DFT results

DFT-LDA gives Al1 Ga5 N5 P1 (space group R3) a computed largest E_g near the Fermi energy of 1.504 eV and a computed gap between the highest occupied and lowest unoccupied levels of 1.504 eV. RPBE predicts that neutral N in an interstitial position (N_{i}) in AlB2-type titanium diboride (24-site supercell) has an electronic DOS in a window of about ±0.4 eV centered on the Fermi energy of 0.203 states/eV per atom. PBE+D3(BJ) gives a neutral As-on-Ga antisite (site 2 of 2) in In2Ga2AlAs5 (space group R3m) (40-atom cell, from the pure elements) (remark: doubtful: it includes the strain energy of another functional's geometry) an E_f of 1.8 eV. SevenNet-l3i5 (machine-learned potential) predicts that B2 ScCu(110) surface (film thickness 4.6 Å) has a specific surface energy of 0.9 J/m2. Measurements on NaAsF6 (R-3) find a = 5.336, c = 13.979 Å (powder XRD). GGA-PBEsol predicts that rhombohedral sodium hexafluoroarsenate has a lattice parameter a of 5.297 angstrom and a lattice constant c of 14.22 angstrom. RPBE gives CsCl-type PdAl(110) surface (film thickness 10.9 Å) an electronic DOS in a window of about ±0.2 eV centered on the Fermi energy of 0.368 states/eV per atom. GGA-PBEsol predicts that Ti3CoNi4Si4 (space group Pm) has an electronic DOS in a window of about ±0.4 eV centered on the Fermi energy of 0.735 states/eV per atom. HSE06 hybrid DFT gives a substitutional Ti impurity at the Al site (Ti_{Al}) (next to 4 P) in Al3 As1 P2 (space group P3m1) (substituted fraction x = 1/12) a computed largest E_g near the Fermi energy of 0.984 eV, a computed gap between the highest occupied and lowest unoccupied levels of 0.000 eV, a net spin magnetisation per cell of 1 μ_B and a maximum local spin moment of 0.813 μ_B.